Computed values

Calculations on Cl2I2Ta [Immm, no. 71] with phonons at Γ and the response to a field (r2SCAN+rVV10) yield a static permittivity entered in the AMSET transport calculation of 7.4 and an effective polar-mode energy Epo of 22 meV.

Calculations on O9Sc4Sr3 [R32, no. 155] with r2SCAN, static, by perturbation theory yield a maximum static SHG coefficient for parallel polarizations of 0.82 pm/V and a static powder d_eff of 0.563 pm/V.

Calculations on η-carbide CFe6W6 with r²SCAN yield a K0 of 264 GPa.

With AMSET without the carriers' screening of phonons (r2SCAN's bands fitted to HSE06's, with spin-orbit coupling), we obtain for chalcopyrite As2SiZn a polar optical phonon (POP) fraction of intrinsic electron scattering at 600 K of 90 %, a thermoelectric power factor (PF) anisotropy ratio, best/worst axis, with electron doping optimised for the best axis (AMSET, T = 600 K) of 1.2, a maximum n-type power factor along the best axis at 600 K (AMSET) of 75.4 μW/(cm K²), an electrical conductivity σ calculated with AMSET for 10¹⁹ cm⁻³ electron doping at 600 K of 190 S/cm and an electron mobility at n = 10¹⁹ cm⁻³ and 600 K (AMSET) of 119 cm²/(V s).

With HSE06, we obtain for O4S3Y4 [Cm, no. 8] (remark: without LO-TO splitting) an ω_max(Γ) of 604 cm⁻¹.

Calculations on Co2Fe5 [R-3m, no. 166] with r2SCAN+rVV10 yield a heat of formation of -0.1 eV/atom.

Calculations on Ca3BiMn4O12 [Pm] (double counting: following, bands: pbesol, kelvin: 600) with PBEsol+DMFT at 600 K yield a relative change in ρ at one-tenth of the assumed scattering rate of 11 %, a thermoelectric power factor S²σ of the paramagnetic phase at 600 K from DMFT of 1.7 μW/(cm K²) and a paramagnetic DMFT electronic thermal conductivity at 600 K of 2.0 W/(m·K).

Calculations on NaNbO3 [R-3c, no. 167] with B3LYP yield a volume of 12 Å3/atom. As measured, NaNbO3 (Pbcm) has a volume of 11.89 Å³/atom (diffraction).

Calculations on V2AlB6 [P6/mmm] with r²SCAN yield a highest magnetic moment on any atom of 0.89 Bohr magnetons, a saturation magnetic polarisation Js of 0.00 T, an absolute spin polarisation at the Fermi level of 0.00 % and an E(lowest non-FM order) − E(FM) of -48 meV per magnetic atom.

Calculations on CaNNi [P42/mmc, no. 131] with a learned potential, Reuss's bound at 300 K, on a structure that the potential relaxed and DFT didn't yield a KR (300 K, MLIP) of 101.3 GPa.

With Boltzmann equation in PET-OMat, on a structure that the potential relaxed and DFT didn't, we obtain for MgMn2Rh2O8 [Imm2] (temperature: 300, grain: 20) (remark: without scattering by spins) a MLIP-BTE κl ∥ b at 300 K of 10.98 W/(m·K), a c-axis phonon thermal conductivity κph at T = 300 K (Boltzmann transport equation, MLFF) of 12.97 W/(m·K) and a mean LTC in 20 nm grains at 300 K from Boltzmann transport calculations using a machine-learned force field of 4.22 W/(m·K).

With HSE06, we obtain for Bi3O7Sb [P-1, no. 2] a computed electronic band gap of 3.6 eV. Experimentally, Bi3O7Sb (P-1) has a band gap of 2.71 eV (powder, UV-vis diffuse reflectance).

Calculations on 2H-CdI2 [P-3m1, no. 164] with HSE06 yield a computed electronic band gap of 3.3 eV. When CdI2 (P-3m1) is measured, the band gap is 3.48 eV (an indirect gap, at 77 K, by optical absorption, on a single crystal).

With G0W0 from r2SCAN, we obtain for CoGe2 [Cmce] a τe at 2 eV (G₀W₀) of 9.7 fs, a G0W0 electron inelastic mean free path at 2 eV of 5.3 nm, a G0W0 electron inelastic mean free path at 5 eV of 2.4 nm, an inelastic lifetime τ of 2 eV holes in the G0W0 approximation of 3.4 fs and a hole IMFP at 2 eV (G0W0) of 0.6 nm.

Calculations on BeK2SnTe4 [I-42m, no. 121] with r²SCAN yield a volume of 33 Å3/atom.

With a fit to the RPA's screening (on r2SCAN's bands), we obtain for AlO4Ta [C2/m, no. 12] a range-separation parameter of 1.40 Å⁻¹.

With DD-r2SCANH with spin-orbit coupling, we obtain for Ba2SnS4 [P21/c] a computed electronic band gap of 3.7 eV.

With r²SCAN, we obtain for wolframite InO4Ta a computed electronic band gap of 4.2 eV.

Calculations on Bi2Sr [C2/m, no. 12] with r2SCAN+rVV10, from the optical spectrum yield a Drude plasma frequency of 3.66 eV.

Calculations on Mg3S2Se [C2/c, no. 15] with HSE06 yield a computed electronic band gap of 3.3 eV.

Calculations on La2O [P4/mmm, no. 123] with r2SCAN, with independent particles yield a 365 nm k value of the film of 2.07 and a film n at 365 nm of 1.00.

With r²SCAN, we obtain for the (20-1) surface of Ca2Nb2O7 [C2/m] a surface energy per unit area of 0.8 J m-2.

With r2SCAN+rVV10, we obtain for Sn2SiTe6 [C2/c] a phononic thermal conductivity κph parallel to the crystallographic a axis at 300 K from the BTE at the r2SCAN level of 0.64 W/(m·K), a r2SCAN lattice thermal conductivity κL in the b direction at 300 K from the phonon Boltzmann equation of 0.45 W/(m·K), a phonon thermal conductivity along the c axis at 300 K from r2SCAN Boltzmann transport calculations of 0.43 W/(m·K), a phonon MFP at 50% of cumulative κL at 300 K from the Boltzmann transport equation with r2SCAN of 17.7 nm, an isotopically pure average lattice thermal conductivity at 300 K (r2SCAN, BTE) of 0.52 W/(m·K) and a four-phonon contribution to the total scattering rate of heat-carrying phonons at 300 K (BTE, r2SCAN) of 13.8 %.

With r²SCAN, we obtain for a (0001)-oriented surface of PbSb2O6-type O6Sb2Sr (remark: may be polar) a surface energy per unit area of 2.2 J m-2.

With r²SCAN, we obtain for C3SiZr4 [Cmcm, no. 63] a total magnetic moment per atom of 0.0 Bohr magnetons per atom.

Calculations on ilmenite LiNbO3 with r²SCAN yield a phonon thermal conductivity κph in the direction where it is highest, from the Boltzmann equation with r2SCAN at 300 K of 3.21 W/(m·K).

Calculations on CW2 [P-31m, no. 162] with r²SCAN yield a heat of formation of 0.0 eV/atom. In experiments on CW2 (phase not stated), the formation enthalpy is -6.3 kcal/mol (298 K, combustion calorimetry).

Calculations on Nb2Cr2C3 [R-3m] with r²SCAN yield a K0 of 185 GPa.

With r2SCAN, for one domain at 0 K, we obtain for VCoGe [F-43m] an absolute c-axis piezoelectric strain coefficient d33 of 0.0 pC/N.

Calculations on OsSc2Sn [Fm-3m, no. 225] with r²SCAN yield a computed electronic band gap of 0.0 eV.

Calculations on As2O8Pb3 [C2/c, no. 15] with AMSET without the carriers' screening of phonons (r2SCAN's bands fitted to HSE06's, with spin-orbit coupling) yield a polar optical phonon (POP) fraction of intrinsic electron scattering at 900 K of 99 %, a thermoelectric power factor (PF) anisotropy ratio, best/worst axis, with electron doping optimised for the best axis (AMSET, T = 900 K) of 1.6, a maximum n-type power factor along the best axis at 900 K (AMSET) of 1.8 μW/(cm K²), an electrical conductivity σ calculated with AMSET for 10¹⁹ cm⁻³ electron doping at 900 K of 3 S/cm and an electron mobility at n = 10¹⁹ cm⁻³ and 900 K (AMSET) of 2 cm²/(V s).

With r²SCAN, we obtain for CoMn3Si4 [R3, no. 146] a heat of formation of -0.3 eV/atom.